Crystal & Symmetry & Case & Theory & Atomic volume [Å³ per atom] & experiment \\
\hline
La2Zr2O7 & Fd-3m & -1.2% biaxial strain in the (111) plane & r2SCAN+SOC & 14 & unstrained La2Zr2O7 (Fd-3m): volume = 14.26 Å³/atom (diffraction) \\
CaAuGa6 & P4/mmm & at 15 GPa & PET-OMat-S (machine-learned potential) & 17 & - \\
YAgAl & Imm2 & - & r²SCAN & 22 & - \\
Mg2Pt9Ru & P4/mmm & - & PBEsol & 15 & - \\
Hf3Zr3CoSb2 & P-62m & - & PBEsol & 20 & - \\
Sr$_{2}$CN$_{2}$H$_{2}$ & No. 164 & - & HSE06 & 17 & - \\
Sb$_{2}$S$_{3}$ & No. 11 & - & HSE06+D3 & 25 & Sb2S3 (Pnma): volume = 24.30 Å³/atom (diffraction) \\
HfNb$_{5}$MoN$_{7}$ & No. 107 & - & r²SCAN & 11 & - \\